α-GaN, neutral v(N) center, 36-atom simulation cell; GGA-PBEsol (remark: doubtful: the moment doesn't fit the electron count, so bands are partly filled on this k-mesh); net spin moment of the cell: 0.551 μB; largest spin moment on one atom: 0.047 μB
Nb2CP MAX phase, B(C) center, substitution level 1/8; SevenNet-l3i5 (machine-learned potential); substitution energy: -0.10 eV
Nb2CN [P3m1], (11-20) surface, 6.5 Å film; GGA-PBE; density of states within about 0.2 eV of the Fermi level: 0.555 states/eV per atom
LaB5C [P4mm, No. 99], (110) face, slab thickness = 14.7 Å; GGA-PBE; surface energy: 1.96 J/m2
SiGe [Cm, No. 8], -1% biaxial epitaxial strain on (10-10), i.e. {211} referred to the cubic parent cell; GGA-PBEsol; lattice constant a: 6.821 Å; lattice constant b: 3.892 Å; lattice constant c: 9.521 Å
Mg2Zn3S5 [Cm, No. 8], neutral Zn(i) center, 30-atom simulation cell; GGA-PBEsol; largest shift of a host atom: 0.136 Å
SnSi5C4Ge2 [P3m1, No. 156], As(C) center (site 4 of 4), substitution level 1/12; TPSS (remark: doubtful: it includes the strain energy of another functional's geometry); substitution energy: 0.44 eV
fcc Au, (111) face, slab thickness = 7.1 Å; MS2; work function: 5.28 eV [measured: work function = 5.31 eV ((111) face)]
RbBSe3 [P2_1/c, No. 14], (001) face, slab thickness = 11.9 Å; r²SCAN; mean distance to the nearest neighbour: 2.322 Å; distance between the film's outermost nuclei: 11.88 Å; shortest distance between two atoms: 1.870 Å
SnSi2Ge3 [P3m1, No. 156], neutral Sn(Si) center (site 1 of 2), 24-atom simulation cell; vdW-DF-C09; density of states within about 0.4 eV of the Fermi level: 0.067 states/eV per atom
Ca4Te3Se [Pm-3m, No. 221], Bi(Ca) center (next to 2 Se and 4 Te), Bi doping level: 6.25%; RPBE (remark: doubtful); net spin moment of the cell: 1 μB
MgCdGe2O6 [R3, No. 146]; r2SCAN+rVV10 (remark: doubtful: it includes the strain energy of another functional's geometry); formation energy: -2.07 eV/atom
Nb2AsP [Pmm2, No. 25], (100) face, slab thickness = 8.4 Å; GGA-PBEsol; surface energy: 2.65 J/m2
Cu2GaAlO4 [P-3m1, No. 164], (11-20) face, slab thickness = 7.4 Å; revPBE+D3(BJ); ionization potential: 4.58 eV
3R-WS2 [R3m, No. 160], sheet, 1-layer slab; r2SCAN+rVV10; electron affinity: 3.86 eV
BaSrRuO4 [I4mm], (100) surface, 3.9 Å film; GGA-PBEsol; surface energy: 0.85 J/m2
Fe4AsP [P4mm, No. 99], Ge(As) center, substitution level 1/4; GGA-PBE (remark: not the ground state; doubtful: the average over energy may be far from the value at the Fermi level itself, and can even change the other way); spin polarisation near the Fermi level: -60.25 %
hcp Zn [P6_3/mmc, No. 194], (10-10) face, slab thickness = 11.3 Å; LDA (VWN) (remark: doubtful); density of states within about 0.4 eV of the Fermi level: 0.257 states/eV per atom
L11 NiCu, (11-20) face, slab thickness = 7.4 Å; RPBE; calculated band gap: 0.00 eV
Ga2NP [Pmn2_1, No. 31]; GGA-PBEsol; lattice constant a: 3.482 Å; lattice constant b: 6.156 Å; lattice constant c: 5.698 Å; density: 5.014 g/cm³; mean distance to the nearest neighbour: 2.055 Å; shortest distance between two atoms: 1.961 Å
Cd3GeS4 [R3m, No. 160]; GGA-PBEsol (remark: doubtful); density of states within about 0.4 eV of the Fermi level: 0.091 states/eV per atom
Pb2TeS [R-3m, No. 166], (11-20) face, slab thickness = 10.9 Å; r²SCAN; surface energy: 0.44 J/m2
SnGe3O8 [Cmmm, No. 65], neutral v(Ge) center (site 1 of 2), 24-atom simulation cell, with respect to the elemental phases; GGA-PBE; formation energy: 10.58 eV
antifluorite Li2S [Fm-3m, No. 225], (110) face, slab thickness = 6.0 Å; HSE06@PBE; calculated band gap: 4.12 eV
Pb3S2Se [P-3m1, No. 164], (11-20) face, slab thickness = 6.3 Å; LAK; work function: 4.29 eV
MoSeTe [P-3m1, No. 164], sheet, 3 layers thick; optB88-vdW (remark: doubtful); electron affinity: 3.08 eV
InGa5Te5Se, sheet; HSE (remark: doubtful); electron affinity: 3.73 eV
RuIr2Si6 [P-3m1, No. 164]; LDA; density of states within about 0.4 eV of the Fermi level: 0.463 states/eV per atom
Na2SeO4 [Fddd], neutral Se vacancy, 28-atom cell; r2SCAN+rVV10; calculated widest gap near the Fermi level: 2.360 eV; calculated gap between filled and empty levels: 2.360 eV
ZnGeN2 [R3m, No. 160], (11-20) face, slab thickness = 8.1 Å; GGA-PBE; mean distance to the nearest neighbour: 1.864 Å; distance between the film's outermost nuclei: 7.012 Å; shortest distance between two atoms: 1.755 Å
sinoite (Si2N2O), (110) face, slab thickness = 18.9 Å; SCAN (remark: doubtful: it includes the strain energy of another functional's geometry); surface energy: 2.06 J/m2
Sc4O3Se2S [C2], (100) surface, 13.2 Å film; r2SCAN+D3(BJ) (remark: doubtful: the cells may differ in a second way, such as a distortion that only some of them made, so their differences needn't come from the stated change); electron affinity: 3.84 eV